monoclinic Si$_9$C$_8$As (space group Cm), closely spaced dopants
functional: GGA-PBE
pair interaction energy E$_{int}$ (negative values indicate attraction): -0.908 eV

Si2N2O (space group Imm2)
functional: GGA-PBE
average high-frequency dielectric constant: 3.342
zero-frequency electronic refractive index (directional average): 1.828
expt.: Si2N2O (Cmc21): refractive index = 1.74 (at 589 nm, least principal value)

cubic NiMoTi$_2$ (space group Fm$\bar{3}$m), neutral titanium on the molybdenum site, supercell size: 32 atoms
functional: GGA-PBEsol
mean outward displacement of first-shell atoms from the defect site: 0.031 Å
largest displacement magnitude among host-lattice atoms: 0.031 Å

(11$\bar{2}$0) wurtzite CuCl surface (space group P6$_3$mc), 9.3 Å slab
functional: GGA-PBEsol
theoretical minimum vertical band gap: 1.279 eV
expt.: bulk CuCl (F-43m): band gap = 3.4 eV (4 K)

Sn2S3Te (space group Ima2), Sb substituting for Sn (next to 4 S and 2 Te), 1 in 8
functional: revTPSS
remark: doubtful: it includes the strain energy of another functional's geometry
energy of substitution: 0.8 eV

tetragonal Si$_2$GeC (space group P$\bar{4}$m2)
functional: MACE-MPA-0 (machine-learned potential)
maximum zone-centre phonon frequency ω$_{max}$ of the modelled cell: 581.6 cm⁻¹

monoclinic ZrHfN$_2$ (space group C2/m)
functional: PET-OMAD-S (machine-learned potential)
lowest optical phonon frequency at Γ (imaginary shown as negative): 125.0 cm⁻¹

ReO3-type AlF$_3$, neutral fluorine self-interstitial, 32-atom cell, F-rich growth conditions
functional: r²SCAN
E$_f$: 1.6 eV

(010) ZrGa2-type Al$_2$Ti surface, 6.0 Å slab
functional: LDA
vacuum work function: 4.2 eV

wurtzite MgSe (space group P63mc), (11-20) surface, 6.3 Å film
functional: r2SCAN+D3(BJ)
remark: doubtful: it includes the strain energy of another functional's geometry
surface formation energy: 0.6 J/m2

Cs3KAg4Ti2Te8 (space group Amm2)
functional: PET-OMat-S+D3(BJ) (machine-learned potential)
V/N: 34 Å³ per atom

rhombohedral AlInO$_3$ (space group R3c), neutral aluminum vacancy, supercell size: 40 atoms
functional: GGA-PBE
mean outward displacement of first-shell atoms from the defect site: 0.196 Å
largest displacement magnitude among host-lattice atoms: 0.295 Å

(11$\bar{2}$0) rhombohedral InLiO$_2$ surface (space group R$\bar{3}$m), 6.4 Å slab
functional: LDA
remark: doubtful: it includes the strain energy of another functional's geometry
surface formation energy: 1.6 J/m2

WGe2 (space group I4/mmm), (001) surface, 4.1 Å film
functional: r²SCAN
mean density of states in a window of roughly ±0.2 eV centred on E$_F$: 1.069 states/eV per atom

rhombohedral TiSiC$_2$ (space group R3m), neutral carbon self-interstitial, supercell size: 28 atoms, reference: pure elements
functional: LDA
remark: doubtful: it includes the strain energy of another functional's geometry
E$_f$: 1.5 eV

rhombohedral Nb$_2$LiNaO$_6$ (space group R3)
functional: GGA-PBEsol
a-axis length: 5.273 Å
cell parameter along the c axis: 14.82 Å

PbSnI4 (space group R-3m)
functional: PET-OMat-S+D3(BJ) (machine-learned potential)
C$_{44}$: 5.99 GPa

rhombohedral BiPdPt$_3$Sb$_7$ (space group R3)
functional: GGA-PBE
mean density of states in a window of roughly ±0.4 eV centred on E$_F$: 0.287 states/eV per atom
energy relative to the composition-weighted average of Pt$_3$PdBi$_8$ and Pt$_3$PdSb$_8$ in their R$\bar{3}$ forms: 8.206 meV atom⁻¹

(11$\bar{2}$0) rhombohedral Ga$_2$In$_2$P$_3$As surface (space group R3m), 4.1 Å slab
functional: GGA-PBE
electron affinity χ: 3.6 eV

(001) tetragonal PbF$_2$ surface (space group P4$_1$2$_1$2), 8.0 Å slab
functional: r2SCAN+D3(BJ)
ionisation energy: 6.8 eV

(110) tetragonal TiHfC$_2$ surface (space group P4/mmm), 4.5 Å slab
functional: GGA-PBEsol
average distance from each atom to its closest neighbor: 2.131 Å
film thickness measured between the outermost atomic centers: 2.246 Å
separation of the closest pair of atoms: 2.026 Å

trigonal MoW$_3$S$_3$Se$_5$ (space group P3m1), iodine dopant on a selenium site (site 4 of 5), 1/15 substitution
functional: MACE-MPA-0+D3(BJ) (machine-learned potential)
energy of substitution: 1.0 eV

trigonal NiCoAsI (space group P3m1), two-dimensional (2D) nanosheet, 1-layer-thick film
functional: rev-vdW-DF2
theoretical band gap E$_g$: 0.0 eV

Ag, neutral carbon interstitial, supercell size: 27 atoms
functional: LDA
remark: doubtful
mean density of states in a window of roughly ±0.4 eV centred on E$_F$: 0.312 states/eV per atom